Computed values

With GGA-PBEsol, we obtain for In2SbTe (P4/mmm) a K0 of 53 GPa. Calculations on GdCoGe3 (Fmm2) with GGA-PBEsol yield a net magnetization of 1.37 Bohr magnetons per atom. With PET-OMat-S+D3(BJ) (machine-learned potential), we obtain for In2GaAlP4 (I-4) a V/N of 22.7 Å^3/atom. With GGA-PBEsol, we obtain for CaLa2SnN (P4/mmm) a V/N of 24.8 Å^3/atom. Calculations on CaZn3S2Se2 (Amm2) with r2SCAN meta-GGA yield a density ρ of 4.189 g/cm³, a mean nearest-neighbor separation of 2.403 Å, an a of 3.957 Å, a lattice parameter b of 9.055 Å, a lattice parameter c of 10.14 Å and an avg. NN distance at the Ca site (4 neighbors) of 2.753 Å. Calculations on In3AlSbN3 (Pmm2) with HSE06 hybrid DFT yield a G_Hill of 44.75 GPa, an E_VRH of 117.8 GPa, a Poisson's ratio (Voigt–Reuss–Hill average) of 0.316, a speed of sound (longitudinal, polycrystalline) of 5.166 km s⁻¹, a transverse sound velocity vt of the polycrystalline aggregate of 2.679 km s⁻¹ and a Debye temperature derived from elastic moduli of 341.8 K. Calculations on CaF2 (P42/mnm) with PBEsol+D3(BJ) yield a V/N of 15.5 Å^3/atom. As measured, CaF2 (Fm-3m) has a volume of 13.59 Å³/atom (diffraction). With PBEsol+DMFT, we obtain for ZrCo2P2 (I4/mmm) a long-time d-shell moment in the paramagnet (maximum over sites) of 0.280 Bohr magnetons, a maximum instantaneous local moment of a d shell of 1.346 Bohr magnetons and a quasiparticle mass renormalisation of 1.479.